TaHfCN [P3m1] by PBEsol → formation energy -0.82 eV/atom
AgAu3O2 [R-3m], +1.5% biaxial strain in the (0001) plane, other dimensions held by HSE06@PBE → calculated smallest direct gap 1.967 eV
Sc3AlO6 [Cm], +1.6% uniaxial strain along [010] by PET-OMAD-S (machine-learned potential) → energy relative to the unstrained cell 2.424 meV/atom, uniaxial stress, positive in tension 4.293 GPa
Rh<sub>2</sub>Co<sub>4</sub>CuAl<sub>7</sub> [Amm2], +5.4% shear deformation between [100] and [010] by MACE-MPA-0 (machine-learned potential) → energy relative to the unstrained cell 13.81 meV/atom, shear stress 6.636 GPa
WN [P63mc], +3% biaxial strain in the (0001) plane by LDA → density of states within about 0.2 eV of the Fermi level 0.703 states/eV per atom, mean Fermi velocity 3.711 10⁵ m/s
NaAuO [P4/mmm] by SevenNet-l3i5 (machine-learned potential) → formation energy -0.71 eV/atom
PdP<sub>2</sub> [C2/c], (001) plane strained biaxially by +0.5% by PBE (remark: doubtful) → calculated smallest direct gap 0.736 eV
K<sub>3</sub>NaCrCl<sub>6</sub> [R-3m], P = 4 GPa by HSE06 → net magnetic moment 0.36 μB/atom
Mg<sub>2</sub>CdZn<sub>3</sub>O<sub>6</sub> [P3m1], (11-20) plane strained biaxially by -1% by PBE → strain normal to the (11-20) plane 0.844 %
4H-Ge, (0001) plane strained biaxially by -4.5% by PET-OMAD-S (machine-learned potential) → volume 21.3 Å³/atom; vs measured: unstrained Ge (Fd-3m): volume 22.63 Å³/atom (diffraction)
LaAlO3 [Imma], +3.6% biaxial strain in the (001) plane by GW (G₀W₀@PBEsol) → calculated smallest direct gap 5.270 eV; vs measured: unstrained LaAlO3 (perovskite, R-3c): band gap 5.6 eV
TiSiCSn [Pmm2] by PBE → net magnetic moment 0.28 μB/atom